Computed values

At the DFT-LDA level, Bh-ordered CoPt shows a density of states within about 0.2 eV of the Fermi level of 1.027 states/eV per atom, a mean Fermi velocity of 3.596 10⁵ m/s, a spin polarisation near the Fermi level of -62.66 % and a largest spin moment on one atom of 1.815 μB. When CoPt (P4/mmm) is measured, the ordered moment is 1.7 μB (powder, for Co, neutron diffraction).
According to DFT (PBEsol), the (010) surface of Sc2Pt3Si2 (Pbam) (8.7 Å film) has a density of states within about 0.2 eV of the Fermi level of 0.499 states/eV per atom.
At the DFT (PBE) level, the (001) surface plane of FeSi-type PtAl (9.8 Å film) shows a density of states within about 0.2 eV of the Fermi level of 0.297 states/eV per atom.
According to DFT (PBEsol), the (010) surface plane of CoNiSi2 (No. 26) (23.0 Å film) has a density of states within about 0.2 eV of the Fermi level of 0.391 states/eV per atom.
According to PBEsol+U, the (11-20) surface of TiO (P-6m2) (4.2 Å film) has a density of states within about 0.2 eV of the Fermi level of 1.084 states/eV per atom.
At the optB86b-vdW level, a (100)-oriented slab of PdNiInSb (about 7 Å thick (on the ordered crystal's own axes), with Ga for the outermost In) shows a density of states within about 0.2 eV of the Fermi level of 0.437 states/eV per atom.
At the DFT (PBEsol) level, a (100)-oriented slab of sodium iron arsenide (about 14 Å thick (on the ordered crystal's own axes), with Pb for the outermost As) (remark: doubtful: the cells may be in different spin or electronic states, so their differences needn't come from the stated change) shows a density of states within about 0.2 eV of the Fermi level of 0.712 states/eV per atom, a spin polarisation near the Fermi level of -7.85 % and a largest spin moment on one atom of 2.154 μB.
At the PBE+rVV10L level, ZrSnS2Se2 (No. 10) (remark: doubtful) shows a density of states within about 0.2 eV of the Fermi level of 0.156 states/eV per atom.
According to DFT (PBEsol), LaNiBN (No. 129) has a density of states within about 0.2 eV of the Fermi level of 0.437 states/eV per atom.
At the DFT (PBE) level, the (11-20) surface plane of Ag3In (No. 187) (9.2 Å film) shows a density of states within about 0.2 eV of the Fermi level of 0.345 states/eV per atom.
At the DFT (PBE) level, the (001) surface plane of Ru3Rh (No. 63) (6.5 Å film) shows a density of states within about 0.2 eV of the Fermi level of 1.324 states/eV per atom.
According to DFT-LDA, the (001) surface plane of MoAl12 (No. 204) (11.3 Å film) has a density of states within about 0.2 eV of the Fermi level of 0.449 states/eV per atom.
According to DFT (PBE), manganese phosphide (No. 62) has a density of states within about 0.2 eV of the Fermi level of 1.017 states/eV per atom.
According to DFT (PBE), ThCr2Si2-type Ba-122 (remark: doubtful) has a density of states within about 0.2 eV of the Fermi level of 0.681 states/eV per atom.
According to DFT (PBEsol), RuIr (No. 123) has a density of states within about 0.2 eV of the Fermi level of 0.928 states/eV per atom and a mean Fermi velocity of 6.692 10⁵ m/s.
At the DFT (PBEsol) level, Co2AsI (No. 187) shows a density of states within about 0.2 eV of the Fermi level of 0.823 states/eV per atom and a mean Fermi velocity of 2.879 10⁵ m/s.